Computed values

In the lab, unstrained Zr2Ni2Sn (P4/mbm) shows a volume of 17.05 Å³/atom (diffraction). r2SCAN+SOC gives Zr$_2$Ni$_2$Sn [Cmmm, no. 65] (+0.75% biaxial strain in the (010) plane) a V/N of 17.7 A^3/atom. r2SCAN+rVV10 gives BaSrLi [I4mm] a V/N of 47.3 A^3/atom. LDA predicts that Na$_2$LiTaS$_4$ [P$\bar{4}$2m, no. 111] (+2% uniaxial strain along [100]) has a V/N of 33.9 A^3/atom. HSE06+D3(BJ) predicts that PtSSe [R$\bar{3}$m, no. 166] has a V/N of 18.9 A^3/atom. SevenNet-l3i5 (machine-learned potential) gives ScPbO$_2$Cl [I4mm, no. 107] a V/N of 18.4 A^3/atom. HSE06+D3(BJ) gives As2SSe2 [R-3m] (-1.5% biaxial strain in the (0001) plane) a V/N of 20.3 A^3/atom. PBEsol predicts that CsHF [C2/m, no. 12] (at 4.5 GPa) has a V/N of 17.6 A^3/atom. SevenNet-0 (machine-learned potential) gives SrCaS2O8 [R-3] a V/N of 13.4 A^3/atom. r2SCAN+D3(BJ) gives CuCN [R3m, no. 160] (remark: doubtful: it relaxed to a cell whose proportions differ from the given one's by over 8%) a V/N of 15.0 A^3/atom. r2SCAN+D3(BJ)-ATM predicts that CsLuO$_2$ [P6$_3$/mmc, no. 194] has a V/N of 17.5 A^3/atom. r2SCAN predicts that ordered MgTe$_{0.25}$Se$_{0.75}$ [Pm$\bar{3}$m, no. 221] has a V/N of 22.0 A^3/atom. r2SCAN predicts that Mg$_2$RuCd [Imm2, no. 44] has a V/N of 17.2 A^3/atom. r2SCAN predicts that BeMg$_2$ZnS$_4$ [P$\bar{4}$2m, no. 111] has a V/N of 19.6 A^3/atom. OFR2 gives Nb$_4$Mo$_3$Ru [Pmmm, no. 47] a V/N of 16.2 A^3/atom. HSE12+SOC predicts that LaScIn$_4$ [P6/mmm, no. 191] has a V/N of 25.4 A^3/atom. In experiments on LiRhF6 (R-3), the volume is 12.33 Å³/atom (diffraction). PBEsol gives LiRhF$_6$ [R$\bar{3}$, no. 148] (remark: doubtful: two programs disagree under PBEsol) a V/N of 12.6 A^3/atom.